Calculated properties

- TlNaZn3O4 (Cm): DFT-r2SCAN crystal density 6.493 g/cm^3, average distance from each atom to its closest neighbor 2.052 angstrom, length of lattice vector a 11.96 angstrom, cell length b 3.421 angstrom, unit-cell edge length c 8.389 angstrom, β (conventional cell) 133.4 °
- AgAuIn3 (P2/m): DFT-r2SCAN crystal density 9.339 g/cm^3, average distance from each atom to its closest neighbor 2.842 angstrom, length of lattice vector a 6.177 angstrom, cell length b 4.605 angstrom, unit-cell edge length c 8.125 angstrom, β (conventional cell) 92.24 °
- PbCdSe2 (Pmmn): rev-vdW-DF2 crystal density 6.762 g/cm^3, average distance from each atom to its closest neighbor 2.776 angstrom, length of lattice vector a 4.368 angstrom, cell length b 4.454 angstrom, unit-cell edge length c 12.05 angstrom, average of the 4 shortest interatomic distances from the Cd site 2.741 angstrom
- Zr2C3 (Cmcm): DFT-r2SCAN crystal density 6.105 g/cm^3, average distance from each atom to its closest neighbor 1.950 angstrom, length of lattice vector a 3.200 angstrom, cell length b 22.09 angstrom, unit-cell edge length c 3.363 angstrom, mean first-shell distance at the C site 1.986 angstrom
- GeGaPSe (P3m1): r2SCAN+D3(BJ) crystal density 4.532 g/cm^3, average distance from each atom to its closest neighbor 2.397 angstrom, length of lattice vector a 3.689 angstrom, unit-cell edge length c 7.842 angstrom, average of the 3 shortest interatomic distances from the P site 2.364 angstrom
- InGaNAs (Pm): DFT-r2SCAN crystal density 6.011 g/cm^3, average distance from each atom to its closest neighbor 2.186 angstrom, length of lattice vector a 6.567 angstrom, cell length b 3.683 angstrom, unit-cell edge length c 9.371 angstrom, β (conventional cell) 90.27 °
- ScAl3N4 (Amm2), ordered C2 structure: DFT-r2SCAN crystal density 3.306 g/cm^3, average distance from each atom to its closest neighbor 1.915 angstrom, length of lattice vector a 3.174 angstrom, cell length b 6.389 angstrom, unit-cell edge length c 9.013 angstrom
- SnSiSe (P4/nmm): DFT-PBEsol crystal density 5.779 g/cm^3, average distance from each atom to its closest neighbor 2.725 angstrom, length of lattice vector a 3.581 angstrom, unit-cell edge length c 10.12 angstrom, average of the 9 shortest interatomic distances from the Sn site 3.013 angstrom
- Mo2TaS6 (C2/m): r2SCAN+rVV10 crystal density 5.486 g/cm^3, average distance from each atom to its closest neighbor 2.407 angstrom, length of lattice vector a 13.29 angstrom, cell length b 3.291 angstrom, unit-cell edge length c 8.395 angstrom, β (conventional cell) 111.3 °
- Ti7Pb4 (R-3m): DFT-PBEsol crystal density 9.133 g/cm^3, average distance from each atom to its closest neighbor 2.784 angstrom, length of lattice vector a 5.711 angstrom, unit-cell edge length c 22.48 angstrom, mean first-shell distance at the Pb site 2.889 angstrom
- ZrIrSi (P21/m): DFT-r2SCAN crystal density 10.74 g/cm^3, average distance from each atom to its closest neighbor 2.549 angstrom, length of lattice vector a 6.567 angstrom, cell length b 3.906 angstrom, unit-cell edge length c 11.27 angstrom, β (conventional cell) 90.33 °
- Li2SiS3 (Cmc21): DFT-HSE06 crystal density 1.961 g/cm^3, average distance from each atom to its closest neighbor 2.200 angstrom, length of lattice vector a 11.61 angstrom, cell length b 6.757 angstrom, unit-cell edge length c 5.964 angstrom, average of the 4 shortest interatomic distances from the Li site 2.450 angstrom; vs measured: density 1.97 g/cm³ (equilibrium orthorhombic, calculated from lattice parameters), a = 11.664, b = 6.735, c = 5.926 Å (300 K, powder X-ray diffraction, on the paper's own axes)
- Fe2CrMn (Fm-3m): DFT-r2SCAN (remark: doubtful) crystal density 7.402 g/cm^3, average distance from each atom to its closest neighbor 2.516 angstrom, length of lattice vector a 5.811 angstrom, average of the 8 shortest interatomic distances from the Fe site 2.516 angstrom
- ZrAgF6 (Fm-3m): DFT-r2SCAN crystal density 3.488 g/cm^3, average distance from each atom to its closest neighbor 2.035 angstrom, length of lattice vector a 8.417 angstrom, average of the 6 shortest interatomic distances from the Ag site 2.197 angstrom
- ZrMoSe4 (P2/m): r2SCAN+rVV10 crystal density 6.171 g/cm^3, average distance from each atom to its closest neighbor 2.593 angstrom, length of lattice vector a 6.151 angstrom, cell length b 3.549 angstrom, unit-cell edge length c 6.200 angstrom, β (conventional cell) 90.06 °
- Sr2RuAlSe6 (Fm-3m): DFT-r2SCAN crystal density 5.233 g/cm^3, average distance from each atom to its closest neighbor 2.694 angstrom, length of lattice vector a 9.955 angstrom, average of the 2 shortest interatomic distances from the Se site 2.489 angstrom
- Cs2NaLaF6 (I4/m): DFT-PBEsol crystal density 4.594 g/cm^3, average distance from each atom to its closest neighbor 2.489 angstrom, length of lattice vector a 6.518 angstrom, unit-cell edge length c 9.218 angstrom, average of the 8 shortest interatomic distances from the Cs site 3.250 angstrom
- GdCoSn2 (Cmmm): DFT-PBEsol crystal density 8.751 g/cm^3, average distance from each atom to its closest neighbor 2.655 angstrom, length of lattice vector a 4.397 angstrom, cell length b 18.13 angstrom, unit-cell edge length c 4.319 angstrom, mean first-shell distance at the Sn site 2.581 angstrom
- MgCd5S5Se (P3m1): DFT-r2SCAN crystal density 4.470 g/cm^3, average distance from each atom to its closest neighbor 2.533 angstrom, length of lattice vector a 4.165 angstrom, unit-cell edge length c 20.42 angstrom, average of the 4 shortest interatomic distances from the Cd site 2.565 angstrom
- VCrB2 (Amm2): DFT-r2SCAN crystal density 6.019 g/cm^3, average distance from each atom to its closest neighbor 1.981 angstrom, length of lattice vector a 2.927 angstrom, cell length b 2.973 angstrom, unit-cell edge length c 7.896 angstrom, average of the 7 shortest interatomic distances from the Cr site 2.212 angstrom
- BaCo2Cl6 (P-31m): DFT-r2SCAN crystal density 3.355 g/cm^3, average distance from each atom to its closest neighbor 2.498 angstrom, length of lattice vector a 6.387 angstrom, unit-cell edge length c 6.554 angstrom, average of the 2 shortest interatomic distances from the Cl site 2.425 angstrom
- TiVO3 (Pm-3m): DFT-r2SCAN (remark: not the ground state) crystal density 4.401 g/cm^3, average distance from each atom to its closest neighbor 2.064 angstrom, length of lattice vector a 3.812 angstrom, average of the 12 shortest interatomic distances from the V site 2.695 angstrom
- Y2Cr2B3 (C2/m): DFT-r2SCAN crystal density 4.872 g/cm^3, average distance from each atom to its closest neighbor 2.141 angstrom, length of lattice vector a 10.45 angstrom, cell length b 3.806 angstrom, unit-cell edge length c 5.594 angstrom, β (conventional cell) 105.6 °
- Sn7S6Te (R-3m): DFT-r2SCAN crystal density 5.348 g/cm^3, average distance from each atom to its closest neighbor 2.929 angstrom, length of lattice vector a 4.170 angstrom, unit-cell edge length c 71.21 angstrom, average of the 6 shortest interatomic distances from the Sn site 2.946 angstrom